DFT results

According to MACE-MPA-0 (machine-learned potential), Ba2TiSnO6 (P4/mmm) (+2% biaxial strain in the (110) plane) has an energy relative to the unstrained structure of 8.946 meV per atom and an average in-plane stress (σxx + σyy)/2 (tensile > 0) of 4.991 GPa.
At the HSEsol level, a two-dimensional crystal of germanium carbide (-0.8% uniaxial strain along a shortest lattice vector) shows a conduction band minimum below the vacuum level of 2.49 eV.
At the PBE level, ordered Cd0.5Zn0.5S (P3m1) shows an average volume per atom of 23.0 A^3/atom.
According to mBJ, nickel tungstate (P2/c) (-3.6% uniaxial strain along [001]) has a net magnetization of 0.33 μ_B/atom.
According to PBEsol, Ti4H5 (P-42m) (+3% biaxial strain in the (001) plane, other dimensions held) has a mean density of states in a window of roughly ±0.2 eV centred on EF of 0.602 states/eV per atom, an energy relative to the unstrained structure of 12.95 meV per atom and an average in-plane stress (σxx + σyy)/2 (tensile > 0) of 7.573 GPa.
At the PBE+D3(BJ) level, ordered AlSe0.5S0.5 (P-6m2) shows a wavenumber of the lowest-lying optical phonon at the Brillouin zone centre (negative if imaginary) of 25.83 cm^-1 and an average electronic part of the relative permittivity of 6.412.
At the RPBE+SOC level, Ga3N2P (P6_3mc) (at 1.5 GPa) shows a mean density of states in a window of roughly ±0.4 eV centred on EF of 0.058 states/eV per atom.
At the PET-OMat-S (machine-learned potential) level, Pt4Ni2Ge3 (Amm2) shows an average volume per atom of 14.9 A^3/atom.
According to rev-vdW-DF2, Ge8S2Se5Te (Pm) (+1% uniaxial strain along [100]) has a cell parameter a of 8.845 Å, a lattice parameter b of 3.877 Å, a lattice parameter c of 11.05 Å, a calculated density of 5.119 g/cm^3, a mean nearest-neighbour distance of 2.551 Å and a shortest Te–neighbor distance in the first coordination shell of 2.753 Å.
At the SCAN level, FeCoNi (P3m1) shows a net magnetization of 1.76 μ_B/atom. In the lab, Fe0.3333Co0.3333Ni0.3333 (alloy, Fm-3m) shows a saturation moment per atom of 1.7 μB (5 K, SQUID magnetometry).
At the rVV10 level, AlBN2 (C2/m) shows a ΔEf of -0.91 eV/atom.
According to PBEsol, ordered AlSb0.25P0.75 (P-43m) has a ΔEf of -0.40 eV/atom.
At the LDA level, Li2Y (Fd-3m) shows a K0 of 28 GPa.
At the HSE06@PBE level, W3MoSe8 (P-6m2) (+1.5% uniaxial strain along [1-100]) shows a theoretical VBM–CBM gap of 1.32 eV.
According to PBEsol, CoNiCu (C2) (-3% biaxial strain in the (010) plane) has a d_max from Co to its first coordination shell of 2.580 Å and a strain perpendicular to the (010) plane of 2.846 %.
According to PBE, cubic perovskite YAlO3 (Pm-3m) has a c44 of 146.5 GPa.
At the rigid-ion Morse (force field) level, titanium orthosilicate (P-42_1m) shows a wavenumber of the lowest-lying optical phonon at the Brillouin zone centre (negative if imaginary) of 159.2 cm^-1.
According to PBE, VW3 (Cmmm) has a mean density of states in a window of roughly ±0.2 eV centred on EF of 0.484 states/eV per atom and a Fermi velocity averaged over the Fermi surface of 5.818 10⁵ m/s.
At the MACE-MPA-0 (machine-learned potential) level, GeSi13 (Cm) (-4.5% biaxial strain in the (001) plane, other dimensions held) shows an energy relative to the unstrained structure of 58.02 meV per atom and an average in-plane stress (σxx + σyy)/2 (tensile > 0) of -11.02 GPa.
According to r²SCAN, ordered Si0.5Sn0.5 (Cm) has a ΔEf of 0.15 eV/atom.
According to PBE0, zinc-blende magnesium sulfide has a theoretical VBM–CBM gap of 5.24 eV.
At the PBE level, FeCo2Pt (Pmm2) shows a net magnetization of 1.57 μ_B/atom.
According to PET-MAD-S 1.6 (machine-learned potential), Ti2MoNbRu4 (Pmmm) (-2.4% biaxial strain in the (100) plane) has an average volume per atom of 14.6 A^3/atom.
According to vdW-DF2, In3P2As (I-4m2) has a wavenumber of the lowest-lying optical phonon at the Brillouin zone centre (negative if imaginary) of 50.67 cm^-1.
At the r²SCAN level, FeZn5O6 (Cm) shows a net magnetization of 0.35 μ_B/atom.
At the PBE level, anyuiite (AuPb2) shows a mean density of states in a window of roughly ±0.2 eV centred on EF of 0.391 states/eV per atom.
At the HSE06 level, LaAlNb2O8 (Cm) shows a theoretical VBM–CBM gap of 4.46 eV.
At the PET-OMat-S (machine-learned potential) level, TaNb2N3 (P-6m2) shows a ΔEf of -1.17 eV/atom.
At the HSE06@PBE level, a two-dimensional crystal of GeSb2Se2Te2 (+1% uniaxial strain in its plane, at right angles to a shortest lattice vector) (remark: doubtful) shows an ionisation energy of 4.72 eV.
At the r²SCAN level, LiMgSb (P4/nmm) shows a K0 of 43 GPa.
At the LAK level, InGa6AlN8 (Cm) shows a CBM effective mass of 0.21 m_0.
According to HSE06, Pb2HfTiO6 (P4/mmm) (at 5 GPa) has a theoretical minimum direct band gap of 2.854 eV.